At the optB88-vdW level, a 2D form of Sb2SSe2 (bilayer, 180° twist, Se on top of Se) shows a calculated band gap Eg of 0.48 eV.
At the DFT-r2SCAN level, ZrHfTeSe (No. 6) (superlattice, 1/1 stacking) shows a mean bond length at the Zr site for 8-fold coordination of 2.962 angstrom and a mean bond length at the Hf site for 8-fold coordination of 2.936 angstrom.
At the HSE03 level, ZnPd2Ag2Sr2Ge3 (No. 3) (superlattice, 2/2 stacking) shows a D(E) averaged from about 0.4 eV below to about 0.4 eV above EF of 0.388 states/eV per atom.
When Ni3Sn (P63/mmc) is measured, a = 5.28, c = 4.23 Å (D0_19, below 900 C form). At the DFT-r2SCAN level, Ni3Sn (P63/mmc) shows an a-axis lattice constant of 5.250 angstrom, a c-axis lattice parameter of 4.210 angstrom, a ρ_calc of 9.741 g/cm^3, an average nearest-neighbor distance of 2.541 angstrom and a mean bond length at the Sn site for 12-fold coordination of 2.629 angstrom.
At the DFT-HSE06 level, Zr2TeSe (No. 26) (superlattice, 1/1 stacking) (remark: doubtful: it includes the strain energy of another functional's geometry) shows a formation enthalpy of -1.20 eV atom⁻¹.
As measured, SnAg3 (Pmmn) has a formation enthalpy of -18.8 kJ/mol (extrapolated from measurements at 327 to 427 K, at 298 K, by electromotive force measurements). At the LAK level, SnAg3 (No. 44) (remark: doubtful: it includes the strain energy of another functional's geometry) shows a formation enthalpy of 0.16 eV atom⁻¹.
According to WC, AuMgB4 (No. 191) (superlattice, 1/1 stacking) has a volume of 9.9 Å³ per atom.
According to PBEsol+DMFT, GaAuCu2S4 (No. 121) has a largest persistent d-electron local moment in the paramagnet of 0.020 μB, a maximum equal-time d-shell moment of 0.419 μB and an effective mass enhancement of 1.007.
At the DFT-r2SCAN level, AgAuAl2 (Pm) (3 + 3 superlattice) shows a ρ_calc of 8.819 g/cm^3, an average nearest-neighbor distance of 2.633 angstrom, an a-axis lattice constant of 6.584 angstrom, a b-axis lattice constant of 9.373 angstrom, a c-axis lattice parameter of 6.584 angstrom and a β angle of the conventional unit cell of 93.90 degrees.
According to AM05, GaAlV6 (No. 200) (superlattice, 1/1 stacking) (remark: doubtful) has a magnetization M of 0.00 μ_B/atom.
According to OFR2, XA-type CoFe2Si (remark: doubtful: it includes the strain energy of another functional's geometry) has a formation enthalpy of -0.38 eV atom⁻¹.
At the r²SCAN+rVV10 level, TiHfS4 (No. 164) (superlattice, 2/2 stacking) shows a D(E) averaged from about 0.4 eV below to about 0.4 eV above EF of 0.334 states/eV per atom.
At the HISS level, YGe3 (No. 63) shows a calculated band gap Eg of 0.00 eV.
At the DFT-r2SCAN level, Ru2Nb5Ta5 (No. 10) (superlattice, 1/1 stacking) shows a D(E) averaged from about 0.4 eV below to about 0.4 eV above EF of 0.715 states/eV per atom.
At the DFT-PBEsol level, RhIrTi (No. 13) (superlattice, 2/2 stacking) shows a formation enthalpy of -0.71 eV atom⁻¹.
According to MACE-MPA-0 (machine-learned potential), LaGaTeSe (Pm) (2 + 2 superlattice) has a polycrystalline shear modulus in the Voigt-Reuss-Hill approximation of 23.90 GPa, an E_Hill of 61.12 GPa, an ω_max(Γ) of the simulation cell of 176.3 cm-1, a VRH Poisson's ratio of 0.279, a longitudinal acoustic velocity (polycrystalline average) of 3.538 km s⁻¹ and an aggregate shear-wave velocity VS of 1.960 km s⁻¹.
In experiments on PdTe (P63/mmc), the band gap is 0 eV (a metal, no gap). According to DFT-PBEsol, kotulskite (PdTe) has a calculated band gap Eg of 0.00 eV.
At the DFT-r2SCAN level, Co6NbTa (No. 123) (superlattice, 2/2 stacking) shows a D(E) averaged from about 0.4 eV below to about 0.4 eV above EF of 0.863 states/eV per atom.
At the HSE03 level, a sheet of NbS2H (two layers, parallel, S over H) shows an electron affinity (EA) of 4.12 eV.
At the mTASK level, MgZnS2 (P3m1) (1 + 1 superlattice) shows an electron band mass of 0.28 mₑ.
At the DFT-PBEsol level, In2Cd2AuRh (No. 99) (superlattice, 3/3 stacking) shows a D(E) averaged from about 0.4 eV below to about 0.4 eV above EF of 0.439 states/eV per atom.
At the DFT-PBEsol level, YGe2 (No. 141) shows a D(E) averaged from about 0.4 eV below to about 0.4 eV above EF of 0.357 states/eV per atom.
Measurements on AuCeGe (P63mc) find an ordered moment of 1.05 μB (for Ce, 1.5 K, neutron powder diffraction). According to DFT-r2SCAN, AuCeGe (No. 186) has a maximum spin magnetic moment on a single atom of 0.763 μB.
At the DFT-PBEsol level, MnPdAl2 (P4/mmm) shows a volume of 13.4 Å³ per atom.
According to DFT-PBEsol, AgZr4 (No. 139) has a formation enthalpy of -0.07 eV atom⁻¹.
At the DFT-PBEsol level, Pd2AlCu (Pmma) (2 + 2 superlattice) shows a Debye temperature (elastic) of 371.1 K.
At the DFT-PBEsol level, Co8N (No. 225) shows an a-axis lattice constant of 7.090 angstrom, a ρ_calc of 9.046 g/cm^3, an average nearest-neighbor distance of 1.987 angstrom and a mean shortest distance from Co to any other atom of 2.005 angstrom.
At the r²SCANh level, MgSiAsP (No. 81) (superlattice, 2/2 stacking) shows a calculated band gap Eg of 2.00 eV.
Measurements on AlN (wurtzite, P63mc) find a bulk modulus of 210 GPa (300 K). According to DFT-PBEsol, AlN (F-43m) has a bulk modulus of 202 GPa.
Measurements on SnPt3 (Pm-3m) find a formation enthalpy of -200 kJ/mol (give or take 0.022, at 298 K, by direct calorimetry). At the RPA@r²SCAN level, L12 SnPt3 shows a formation enthalpy of -0.45 eV atom⁻¹.
According to BEEF-vdW, HfCo2SiGe (No. 123) (superlattice, 2/2 stacking) has a D(E) averaged from about 0.4 eV below to about 0.4 eV above EF of 0.644 states/eV per atom.
According to DFT-PBEsol, MnCr (Pm-3m) (1 + 1 superlattice) has a volume of 10.8 Å³ per atom.